Simulation summary

We ran r2SCAN on Ti4ZnIn3 (P4/mmm) and found that its average volume per atom is 18.2 Å^3/atom.

We ran r2SCAN on Sr8PdPt2 (C2/m) and found that its average volume per atom is 40.0 Å^3/atom.

We ran r2SCAN+rVV10 on Ba8RhP3Br4 (R-3m) and found that its average volume per atom is 36.1 Å^3/atom.

We ran r2SCAN+rVV10 on C34H8Cu4F20 (P-1) and found that its average volume per atom is 11.5 Å^3/atom.

We ran r2SCAN on ZnMn4N3 (P6_3/mmc) and found that its average volume per atom is 10.6 Å^3/atom.

In the lab, NaBa2Cu3O6 (Fmmm) shows a volume of 14.46 Å³/atom (diffraction). When NaBa2Cu3O6 (Fmmm) is calculated with r2SCAN, the average volume per atom is 14.4 Å^3/atom.

When Mg16Al13 (Cm) is calculated with r2SCAN, the average volume per atom is 19.5 Å^3/atom.

We ran r2SCAN on SrPdPuSe3 (Cmcm) and found that its average volume per atom is 24.9 Å^3/atom.